Sr2TiZrO6 (space group C2/m, monoclinic) was studied in MACE-MPA-0 (machine-learned potential), where its shear modulus (Hill average) equals 75.27 GPa, its Young's modulus (Hill average) equals 194.9 GPa, its Poisson's ratio (Hill average) equals 0.295, its longitudinal speed of sound in a polycrystal equals 7.109 km/s, its transverse speed of sound in a polycrystal equals 3.836 km/s and its elastic Debye temperature equals 537.8 K.
Within DFT-PBEsol, AgCr2BiBr8 (space group I422, tetragonal) (remark: not the ground state; doubtful: two programs disagree under PBEsol) is found to have a largest spin moment on one atom of 3.546 μB.
La6P2SeS3 (space group C2, monoclinic) was studied in DFT-r2SCAN, where its volume equals 27 Å³/atom.
Within DFT-HSE06, InSnSb2 (space group R-3m, rhombohedral) is found to have a computed band gap of 0.0 eV.
PbSnTeSe (space group P21/m, monoclinic) (+3.6% shear, axes [100] and [010]) was studied in DFT-r2SCAN, where its mean distance to the nearest neighbour equals 3.038 Å, its shortest distance from Pb to its first shell of neighbours equals 3.112 Å and its longest distance from Pb to its first shell of neighbours equals 3.275 Å.
Within r²SCAN+D3(BJ)-ATM, CsRbAu2O4 (space group Amm2, orthorhombic) is found to have a volume of 23 Å³/atom.
ZrRuIr6 (space group P4/mmm, tetragonal) was studied in DFT-r2SCAN, where its resistivity from phonons at 300 K (in the basal plane) equals 16.12 μΩ cm, its resistivity from phonons at 300 K (along c) equals 14.93 μΩ cm, its electron-phonon coupling constant λ equals 0.419 and its electrons' mean free path at 300 K equals 5.545 nm.
Within HISS, YAlSi2 (space group P-3m1, trigonal) is found to have a computed band gap of 0.0 eV.
CaF2-type cobalt disilicide (-1% biaxial strain parallel to (111)) was studied in DFT-HSE06, where its density of states within about 0.2 eV of the Fermi level equals 0.259 states/eV per atom and its mean Fermi velocity equals 9.706 10⁵ m/s.
As measured, unstrained YSi2 (P6/mmm) has a volume of 17.71 Å³/atom (diffraction). ThSi2-type YSi2 (space group I41/amd) (-1.5% uniaxial strain along [100]) was studied in HISS, where its volume equals 19 Å³/atom.
Within r²SCAN+D3(BJ)-ATM, Rb4K4SeS3 (space group Pm, monoclinic) is found to have a mean electron effective mass of 0.31 m_e.
KS8 (space group I4/mmm, tetragonal) was studied in HISS, where its computed band gap equals 0.0 eV.
Within DFT-r2SCAN, InGa3P3Sb (space group Pm, monoclinic) is found to have a lowest optical phonon at the zone centre (negative if imaginary) of 49.23 cm⁻¹.
Within DFT-PBEsol, MgSiS3 (space group R-3) is found to have a volume of 18 Å³/atom.
SrB2C2 (space group I4/mcm) (on the lattice of CaB2C2) was studied in DFT-HSE06, where its computed band gap equals 0.6 eV.
Within DFT-HSE06, RuCuBi2O6 (space group R3) (at 6 GPa) (remark: not the ground state; doubtful) is found to have a volume of 12 Å³/atom.
Li2ReBr4Cl2 (space group P-1, triclinic) was studied in DD-r²SCANH (remark: not the ground state), where its net magnetic moment equals 0.3 μB/atom.
Within DFT-PBEsol, Ge (germanium) (space group P43212, tetragonal) (-1.5% biaxial strain parallel to (001)) is found to have a lowest optical phonon at the zone centre (negative if imaginary) of 47.12 cm⁻¹.
RbLi2InBr5Cl (space group P1, triclinic) (under 2 GPa pressure) was studied in DFT-r2SCAN, where its lattice constant a equals 6.549 Å, its lattice constant b equals 6.603 Å, its lattice constant c equals 8.379 Å, its density equals 3.752 g/cm³, its mean distance to the nearest neighbour equals 2.630 Å and its shortest distance from Rb to its first shell of neighbours equals 3.084 Å.
Within rVV10, LaAuSTe (space group R-3m, rhombohedral) is found to have a lattice constant a of 4.736 Å, a lattice constant c of 36.37 Å, a density of 6.989 g/cm³ and a mean distance to the nearest neighbour of 2.808 Å.
Within DFT-r2SCAN, ordered HgSi0.25Ge0.75 (space group R3m, rhombohedral) (in the unit cell of Sn4SiGe3) (remark: without LO-TO splitting) is found to have a highest zone-center phonon frequency of 297 cm-1.
CaYPt2 (space group P4/mmm, tetragonal) (uniaxial strain ∥ [001]: +0.75%) was studied in DFT-r2SCAN, where its volume equals 21 Å³/atom.
Experiment gives TaGe2 (C40, P6222) a band gap of 0 eV (a metal, no gap). TaGe2 (tantalum digermanide) (space group Fddd, orthorhombic) was studied in DFT-r2SCAN, where its computed band gap equals 0.0 eV.
Within DFT-PBEsol, pyrochlore Lu2Ti2O7 (space group Fd-3m) (at 1.5 GPa) is found to have a mean electronic relative permittivity of 6.091, a long-wavelength refractive index (mean over directions) of 2.468 and a birefringence (extraordinary less ordinary index) of 0.000.